DFT results

According to PET-MAD-S 1.6 (machine-learned potential), GeSe2 (P41212) (remark: without LO-TO splitting) has a highest zone-center phonon of 302 cm⁻¹.
At the GGA-PBEsol level, RbK2I3 (P-3m1) (remark: without LO-TO splitting) shows a highest zone-center phonon of 127 cm⁻¹.
According to PET-OMat-S (machine-learned potential), InSbSnS (R3m) (remark: without LO-TO splitting) has a highest zone-center phonon of 226 cm⁻¹.
According to GGA-PBEsol, Rb2CsKAg4S4 (C2/m) (remark: without LO-TO splitting) has a highest zone-center phonon of 281 cm⁻¹.
At the SevenNet-l3i5 (machine-learned potential) level, Hf2GeN (P63/mmc) (remark: without LO-TO splitting) shows a highest zone-center phonon of 412 cm⁻¹.
Experimentally, unstrained TaS2 (2H, P63/mmc) has a highest zone-centre phonon of 404 cm⁻¹ (single crystal, 300 K, Raman spectroscopy). At the rVV10 level, 2H-TaS2 (+3% equibiaxial strain in (0001), other strain components zero) (remark: without LO-TO splitting) shows a highest zone-center phonon of 375 cm⁻¹.
At the MACE-MPA-0 (machine-learned potential) level, Co2PdSn4 (R-3m) (remark: without LO-TO splitting) shows a highest zone-center phonon of 200 cm⁻¹.
According to r²SCAN, Cu4Si (I4/m) (+0.75% uniaxial strain along [001]) (remark: without LO-TO splitting) has a highest zone-center phonon of 280 cm⁻¹.
According to DFT-LDA, NiCoO2 (R-3m) (remark: without LO-TO splitting) has a highest zone-center phonon of 740 cm⁻¹.
At the MACE-MPA-0 (machine-learned potential) level, Pd2Cl5F3 (Cm) (remark: without LO-TO splitting) shows a highest zone-center phonon of 545 cm⁻¹.
According to PET-MAD-S 1.6+D3(BJ) (machine-learned potential), Ga4Al4TeSe7 (P3m1) (under uniaxial strain of +1% in the [11-20] direction) (remark: without LO-TO splitting) has a highest zone-center phonon of 440 cm⁻¹.
According to PET-OMat-S (machine-learned potential), Ta4W5 (P-3m1) (remark: without LO-TO splitting) has a highest zone-center phonon of 189 cm⁻¹.